[r2SCAN+rVV10] LuTiN2 [P4/nmm]: density = 9.22 g/cm³, energy above competing phases = 119 meV/atom, cohesive energy = 6.75 eV/atom, states at Fermi level = 0.27 per eV per atom
[DFT-r2SCAN] PbSr3O [P6_3/mmc]: volume = 28 Å³ per atom [experiment: PbSr3O (Pm-3m): volume = 27.32 Å³/atom (diffraction)]
[Meep, on r2SCAN+rVV10] IrZnTe [F-43m]: wire-grid extinction ratio at 365 nm = 16.0 dB, wire-grid transmittance at 365 nm = 67 %
[r2SCAN with spin-orbit coupling] HgSrNaKSbAs [Pmc2_1]: spin splitting at the valence edge in r2SCAN = 15 meV, linear coefficient of the valence edge's spin splitting in r2SCAN = 1.05 eV Å, share of Rashba's pattern in the valence edge's spins in r2SCAN = 74 %, share of the valence edge's spins on one axis in r2SCAN = 94 %, overall share of the valence edge's spins on one axis in r2SCAN = 91 %
[r2SCAN+rVV10] Al2MgSc [P4/mmm], (111)-oriented surface: work function = 4.0 eV
[DFT-r2SCAN] Sn5TeS4 [Cmc2_1]: volume = 28 Å³ per atom
[DFT-r2SCAN] Sn2ZrO6 [P4_2/mnm], (210)-oriented surface: surface energy = 1.5 J/m²
[DFT-r2SCAN] rhombohedral NbKO3 [R3m]: bulk modulus = 125 GPa [experiment: NbKO3 (orthorhombic, Amm2): bulk modulus = 143 GPa (300 K, isothermal, Murnaghan fit up to 12 GPa, X-ray diffraction under pressure)]